First-principles data

Within MACE-MPA-0+D3(BJ) (machine-learned potential), beta-tridymite silica (P63/mmc, no. 194) is found to have a formation energy of -2.96 eV per atom. Experimentally, SiO2 (alpha, P3121) has a formation enthalpy of -910.94 kJ/mol, or -3.1471 eV/atom (298 K).

WTaTe4 (P-6m2) was studied in rev-vdW-DF2, where its density of states within about 0.4 eV of the Fermi level equals 0.450 states/eV per atom.

cubic lanthanum oxyfluoride (F-43m, no. 216) was studied in DFT (PBE), where its lattice constant a equals 5.764 Å, its density equals 6.031 g/cm³, its mean distance to the nearest neighbour equals 2.496 Å and its shortest distance between two atoms equals 2.496 Å. As measured, LaOF (phase not stated) has a density of 6.02 g/cm³.

monoclinic In2Al6As5N3 (Pm, no. 6) was studied in PET-MAD-S 1.6 (machine-learned potential), where its bulk modulus equals 93 GPa.

Within revPBE, lead substituting for antimony (Pb_{Sb}) (6-fold site) in trigonal GeSb4Te4 (P-3m1, no. 164) (substitution level 1/16) (remark: doubtful: it includes the strain energy of another functional's geometry) is found to have a substitution energy of -0.75 eV.

The (0001) surface of lonsdaleite (carbon) (8.3 Å layer with hydrogen surface passivation) was studied in HSE06@PBE, where its computed smallest direct gap equals 3.231 eV. As measured, bulk C (diamond, Fd-3m) has a smallest direct gap of 7.3 eV (Γ25'v to Γ15c).

Within PBEsol+D3, tetragonal Sr2H2BrCl (P4mm, no. 99) is found to have a mean electron effective mass of 0.51 electron masses.

A neutral native barium interstitial (Ba_{i}) in monoclinic BTO (Pm, no. 6) (30-atom supercell, referenced to the pure elements) was studied in r2SCAN meta-GGA (remark: doubtful: it includes the strain energy of another functional's geometry), where its formation energy equals 8.38 eV.

A neutral native oxygen interstitial (O_{i}) in tetragonal iridium oxide (P42/mnm, no. 136) (supercell of 24 atoms, under iridium-rich conditions) was studied in DFT-LDA (remark: doubtful: it includes the strain energy of another functional's geometry), where its formation energy equals 4.07 eV.

a (11-20)-oriented rhombohedral In4AlN2Sb3 surface (R3m, no. 160) (4.1-Å-thick slab) was studied in r2SCAN+D3(BJ)-ATM, where its electron affinity equals 3.86 eV.

a (001)-oriented rock-salt magnesium sulfide surface (10.4-Å-thick slab) was studied in AM05, where its ionization potential equals 5.40 eV.

Within PBE+D3(BJ), a neutral Mo interstitial in MoReS2Se2 (P1) (24-atom cell, from the pure elements) (remark: doubtful: the cells may differ in a second way, such as a distortion that only some of them made, so their differences needn't come from the stated change) is found to have a formation energy of 1.96 eV.

Within DFT (PBEsol), Bi substituting for Ti (site 2 of 2) in TaTi2Si3C6 (P3m1) (1 in 6) is found to have a lattice constant a of 3.195 Å, a lattice constant c of 16.30 Å, a mean distance from the doped site to its 4 nearest neighbours of 2.286 Å and a change in volume per atom of 2.312 %.

Within DFT (PBEsol), rhombohedral SnCdSeTe (R3m, no. 160) is found to have a mean Fermi velocity of 4.831 10⁵ m/s.

Within DFT (PBEsol), a (0001)-oriented alpha-magnesium surface (20.6-Å-thick slab) is found to have a surface energy of 0.64 J/m². Experiment gives Mg (P63/mmc) a mean surface energy of 0.79 J/m².

Within PBE+D3(BJ), Cd substituting for Al (site 5 of 6) in Al2AsP (P3m1) (1 in 18) is found to have a computed widest gap near the Fermi level of 0.894 eV and a computed gap between filled and empty levels of 0.000 eV.

a (11-20)-oriented wurtzite magnesium telluride surface (P63mc, no. 186) (6.8-Å-thick slab) was studied in DFT (PBEsol), where its ionization potential equals 5.80 eV.

Within MS2, hexagonal Hf6AgBi2 (P-62m, no. 189) is found to have a computed band gap of 0.00 eV.

GeBi2Se2Te2 (R3m) was studied in DFT-LDA, where its elastic constant C33 equals 54.67 GPa and its elastic constant C44 equals 36.98 GPa.

Within HSE06@PBE, the (11-20) surface of wurtzite ZnTe (P63mc) (8.5 Å film) is found to have a computed smallest direct gap of 2.971 eV. In experiments on ZnTe (P63mc), the optical gap is 3.13 eV (nanostructure, 1.5 nm, (11-20) face, UV-Vis absorption).

NaLi2Sb (P63mc) was studied in DFT (PBEsol), where its hole mass (harmonic mean over directions) equals 0.383 m_e, its shear modulus (Hill average) equals 17.81 GPa, its Young's modulus (Hill average) equals 43.57 GPa, its highest zone-centre vibration of the computed cell equals 356.2 cm⁻¹, its energy of mixing from Na3Sb and Li3Sb in the P63/mmc structure equals 25.09 meV/atom and its Poisson's ratio (Hill average) equals 0.223.

A neutral S vacancy (site 2 of 2) in SnSSe (P3m1) (24-atom cell) was studied in PBE+D3(BJ), where its computed widest gap near the Fermi level equals 0.501 eV and its computed gap between filled and empty levels equals 0.501 eV. As measured, SnSSe (alloy, P-3m1) has a band gap of 1.59 eV (nanostructure, diffuse reflectance).

Within DFT (PBEsol), a neutral sulfur-on-carbon antisite defect (S_{C}) in rhombohedral In2CS (R3m, no. 160) (28-atom supercell, referenced to the pure elements) is found to have a formation energy of -2.60 eV.

Hg2AsI (R3m) was studied in MACE-MPA-0 (machine-learned potential), where its volume equals 35.2 Å³ per atom.